First-principles data

## LiTaO2 (P63/mmc)
DFT-PBEsol results
cell length a: 2.887 Å
unit-cell edge length c: 10.45 Å
density ρ: 9.681 g/cm3
mean nearest-neighbor separation: 2.110 Å

## Cd2Zn4S5Te (P3, no. 143), -1.5% (0001) biaxial strain
DFT (r2SCAN) results
cell length a: 6.841 Å
unit-cell edge length c: 6.600 Å
density ρ: 4.806 g/cm3
mean nearest-neighbor separation: 2.384 Å
shortest Cd nearest-neighbour distance: 2.523 Å
maximum first-shell Cd–neighbour separation r_max: 2.790 Å

## Ca2SnO4 (dicalcium stannate) (Pbam, no. 55), +3% (100) biaxial strain
hybrid DFT (HSE06) results
cell length a: 5.650 Å
cell length b: 10.05 Å
unit-cell edge length c: 3.364 Å
density ρ: 4.570 g/cm3
mean nearest-neighbor separation: 2.163 Å
shortest Sn nearest-neighbour distance: 2.038 Å
experiment: Ca2SnO4 (Pbam): a = 5.754, b = 9.702, c = 3.266 Å (diffraction, on the paper's own axes)

## PtNi4Al5 (P4/m, no. 83)
DFT-PBEsol results
cell length a: 6.465 Å
unit-cell edge length c: 2.932 Å
density ρ: 7.654 g/cm3
mean nearest-neighbor separation: 2.489 Å